First-principles data

ordered Sn0.75Ge0.25Se [P2/c]
functional: rMS-RPBEl
volume: 26 Å³ per atom

BaAu2Ge [P63/mmc]
functional: DFT (PBEsol)
volume: 25 Å³ per atom

AgCuIn4 [C2/m]
functional: PET-OMat-S (machine-learned potential)
volume: 22 Å³ per atom

Mg2Ta2O7 [C2/m]
functional: MACE-MPA-0 (machine-learned potential)
volume: 14 Å³ per atom

MgTe [I4/m]
functional: DFT (PBEsol)
volume: 31 Å³ per atom
measured: MgTe (P63mc): volume 32.42 Å³/atom (diffraction)

TiPt2Se6 [C2/m]
functional: rev-vdW-DF2
volume: 22 Å³ per atom

Cu2HgGeSTe3 [Cm]
functional: MACE-MPA-0 (machine-learned potential)
volume: 27 Å³ per atom

Ti2TaMoCo12 [Fmm2], at 2.5 GPa
functional: MACE-MPA-0 (machine-learned potential)
volume: 12 Å³ per atom

Na2AlNiO4 [P2/m], at 4 GPa
functional: r2SCAN meta-GGA
remark: not the ground state
volume: 9 Å³ per atom

Hf4Pd3Au [Pm]
functional: r2SCAN meta-GGA
volume: 19 Å³ per atom

HfW2Se8 [P-3m1]
functional: r2SCAN+D3(BJ)
volume: 29 Å³ per atom

Ag8Co [I4/mmm]
functional: r2SCAN meta-GGA
remark: not the ground state
volume: 17 Å³ per atom